Computed values

Q: What does PBE+U give for GdCu4Ga4Al4 intermetallic (I4/mmm)?
A: The formation energy per atom is -0.27 eV per atom.

Q: What does PBE+D3(BJ) give for indium monotelluride (C2/m)?
A: The bulk modulus K is 30 GPa.
Measurements on InTe (I4/mcm) find a bulk modulus of 28.7 GPa (high-pressure diffraction).

Task: estimate the PBEsol result for YSc2InN4 (yttrium scandium indium nitride) (Pmmm) (+3% biaxial strain in the (100) plane).
Answer: reciprocal of the direction-averaged inverse hole effective mass 0.554 m0 and average of the two in-plane principal stresses (tension taken as positive) 11.17 GPa

Task: estimate the PBEsol result for InGaO3 (indium gallium oxide) (R3c) (-1.5% biaxial strain in the (0001) plane).
Answer: lattice strain perpendicular to the (0001) planes 1.386 %

Q: What does HSE06@PBE give for NaLiNb2O6 (sodium lithium niobium oxide) (R3) (+2.4% biaxial strain in the (0001) plane)?
A: The calculated direct band gap is 4.967 eV.

Task: estimate the PBEsol result for AuHgPbP2 (gold mercury lead phosphide) (Cm) (-3.6% uniaxial strain along [001], other dimensions held).
Answer: average nearest-neighbour interatomic distance 2.458 Å, smallest first-neighbour distance of lead 2.879 Å and longest Pb bond length in the first coordination shell 3.659 Å

Task: estimate the PBEsol result for Ru3Mo2NiCu2 intermetallic (C222).
Answer: formation energy per atom 0.14 eV per atom

Q: What does PBE give for InGaAs2 (P3m1)?
A: The minimum optical phonon frequency ω_min at the Γ point (imaginary modes negative) is 46.08 cm-1.

Q: What does PET-OMat-S (machine-learned potential) give for Al4PAs3 (P-43m) (+1% uniaxial strain along [001])?
A: The total energy per atom referenced to zero strain is 0.586 meV/atom and the uniaxial stress (tension positive) is 0.800 GPa.

Task: estimate the HSE06@PBE result for W4S7Se (P3m1) (-1% biaxial strain in the (0001) plane).
Answer: calculated band-gap energy 1.23 eV

Q: What does PBE give for HfV2O6 (C222) (-3% biaxial strain in the (100) plane)?
A: The net spin moment is 0.22 μB/atom.

Task: estimate the PBEsol result for MgSnO2 (P21/m) (-0.5% uniaxial strain along [010]).
Answer: reciprocal of the direction-averaged inverse hole effective mass 1.204 m0, total energy per atom referenced to zero strain 0.127 meV/atom and uniaxial stress (tension positive) -0.315 GPa

Task: estimate the PBEsol result for Ni6Si2Ge (P-6) (at 10 GPa) (remark: doubtful: the k-mesh, or the interpolation on it, may be too coarse).
Answer: lattice parameter along the a axis 6.372 Å, c-axis length 2.684 Å and longest Ni bond length in the first coordination shell 2.684 Å

Q: What does optB86b-vdW give for WMo2ReSe8 (tungsten molybdenum rhenium selenide) (Pmm2) (remark: doubtful: it includes the strain energy of another functional's geometry)?
A: The formation energy per atom is -0.51 eV per atom.

Q: What does r2SCAN give for Al2O3 (R3m) (+0.75% biaxial strain in the (0001) plane)?
A: The lattice parameter along the a axis is 3.025 Å, the c-axis length is 17.28 Å, the density is 3.709 g/cm^3, the average nearest-neighbour interatomic distance is 1.869 Å, the smallest first-neighbour distance of aluminum is 1.747 Å and the longest Al bond length in the first coordination shell is 1.994 Å.
As measured, unstrained Al2O3 (sapphire, R-3c) has a density of 3.98 g/cm³ (293 K).

Q: What does PBEsol give for HfSi4C3Ge2 (I-4m2) (-2% uniaxial strain along [001])?
A: The lattice parameter along the a axis is 3.412 Å, the c-axis length is 25.49 Å, the density is 5.282 g/cm^3, the average nearest-neighbour interatomic distance is 2.035 Å, the smallest first-neighbour distance of silicon is 1.910 Å and the longest Si bond length in the first coordination shell is 1.967 Å.